Formula & Symmetry & Case & Theory & Remark & Result & experimental value \\
\hline
In2AlN3 & I-4m2, No. 119 & - & WC & - & theoretical band gap 0.47 eV & - \\
L10 PdPt & - & - & DFT (PBEsol) & - & DOS near E_F (about ±0.2 eV) 1.821 states/eV per atom; ⟨v_F⟩ 3.357 10⁵ m/s & - \\
hcp Mo & - & - & DFT-LDA & - & DOS near E_F (about ±0.2 eV) 1.279 states/eV per atom; ⟨v_F⟩ 5.273 10⁵ m/s & - \\
AgCuSn & I4/mmm, No. 139 & under uniaxial strain of +1% in the [110] direction & r2SCAN meta-GGA & - & average lateral strain -0.303 % & - \\
InGa3Al2P6 & R3, No. 146 & - & DFT (PBEsol) & without LO-TO splitting & highest phonon wavenumber at q = 0 (without LO–TO splitting) 447 1/cm & - \\
Ba2SrTi3O9 & Pmm2, No. 25 & under uniaxial strain of +1% in the [010] direction & MACE-MPA-0 (machine-learned potential) & - & E(ε) − E(0) 0.775 meV per atom; uniaxial stress (tension positive) 1.905 GPa & - \\
Li2FeO3 & C2/m, No. 12 & - & DFT (PBEsol) & - & heat of formation -1.81 eV per atom & - \\
ordered Sn1.5Ge0.5SiN4 & Pm, No. 6 & - & HSE06@PBE & - & theoretical smallest direct gap 2.521 eV & - \\
Ti2TaWN4 & P3m1, No. 156 & (0001) biaxial strain, ε = +3% & MACE-MPA-0 (machine-learned potential) & - & atomic volume 10.5 Å³/atom & - \\
wurtzite AlN & P6_3mc, No. 186 & under uniaxial strain of -0.5% in the [1-100] direction & DFT (PBEsol) & - & lowest zone-centre optic mode frequency (negative when imaginary) 233.9 1/cm; one-third of the trace of the high-frequency dielectric tensor 4.560 & unstrained AlN (P63mc): electronic permittivity 4.6 \\
MoReSe4 & - & freestanding sheet, with the lattice vectors of MoReS4 & DFT-LDA & - & DOS near E_F (about ±0.2 eV) 0.369 states/eV per atom & - \\
spinel MgCr2S4 & - & - & r2SCAN meta-GGA & - & atomic volume 18.8 Å³/atom & - \\
BrF3 & Cmc21 & -0.5% biaxial strain in the (001) plane & PBE+D3(BJ) & doubtful & lattice parameter a 5.646 angstrom; unit-cell parameter b 7.889 angstrom & BrF3 (Cmc21): a = 5.315, b = 7.305, c = 6.624 Å (diffraction, on the paper's own axes) \\
Mn6SSe4Te & P3m1, No. 156 & - & PET-OMat-S (machine-learned potential) & - & atomic volume 26.3 Å³/atom & - \\
ZnSnO3 & R32 & started as R3 & HSE06@PBE & - & theoretical band gap 3.00 eV & ZnSnO3 (phase not stated): band gap 3.5 eV (1e+20 carriers per cm³) \\
PbSrTi2O6 & P4/mmm, No. 123 & 5 GPa & DFT (PBE) & doubtful & conduction-band effective mass 0.62 mₑ & - \\